Simulation summary

Within WC, tetragonal SrAuGa₆ [P4/mmm, no. 123] is found to have an electronic DOS in a window of about ±0.2 eV centered on the Fermi energy of 0.291 states/eV per atom.
CePt2Zn3 [P6/mmm] (-1% biaxial strain in the (0001) plane) was studied in TASK, where its magnetic moment per atom equals 0.16 Bohr magnetons per atom.
Within EAM (force field), trigonal Fe₃Co₅Pd₂ [P3m1, no. 156] is found to have an isotropic shear modulus μ (Hill approximation) of 49.06 GPa, an isotropic Young's modulus in the Voigt–Reuss–Hill (VRH) scheme of 133.5 GPa, an elastic modulus C11 of 229.2 GPa, an elastic modulus C12 of 150.0 GPa, an elastic modulus C13 of 102.2 GPa and an elastic modulus C33 of 268.9 GPa.
hexagonal SnSe [P6₃/mmc, no. 194] was studied in SevenNet-0 (machine-learned potential), where its V/N equals 28.1 A^3/atom. Experiment gives SnSe (Fm-3m) a volume of 27.27 Å³/atom (diffraction).
Within PET-MAD-S 1.6 (machine-learned potential), Zr2Pt3 [Cmcm] is found to have a bulk modulus B of 133 GPa.
cubic SiC₂N₄ [Pn3̄m, no. 224] (+2% biaxial strain parallel to (001)) was studied in vdW-DF2, where its conduction-band effective mass equals 0.82 mₑ.
Within PBEsol+D3, rhombohedral MgCd₄Se₂Te₃ [R3m, no. 160] is found to have a theoretical direct band gap of 0.383 eV.
rhombohedral MnIr₂Al₄ [R3̄m, no. 166] was studied in DFT-PBEsol, where its density equals 8.835 g/cm^3, its average nearest-neighbor distance ⟨dNN⟩ equals 2.509 Å, its lattice constant a equals 4.212 Å, its unit-cell parameter c equals 20.08 Å and its ⟨dNN⟩ (Ir site, 11-fold coordination) equals 2.655 Å.
tetragonal CoNiP [P4/nmm, no. 129] was studied in OFR2, where its V/N equals 10.6 A^3/atom.
orthorhombic V₂WSi₆ [C222, no. 21] was studied in rMS-RPBEl, where its theoretical band gap equals 0.00 eV.
YSc2O3 [P-3m1] was studied in SCAN+rVV10 (remark: doubtful: it includes the strain energy of another functional's geometry), where its heat of formation equals -3.19 eV atom⁻¹.
Within DFT (r2SCAN), monoclinic Pd₃Ag₂Cu₂ [C2/m, no. 12] is found to have an electronic DOS in a window of about ±0.2 eV centered on the Fermi energy of 0.284 states/eV per atom, an isotropic shear modulus μ (Hill approximation) of 41.90 GPa, an isotropic Young's modulus in the Voigt–Reuss–Hill (VRH) scheme of 115.0 GPa, a Poisson's ratio νH in the Hill approximation of 0.372, a polycrystalline longitudinal sound velocity of 4.373 km s⁻¹ and an aggregate shear-wave velocity VS of 1.975 km s⁻¹.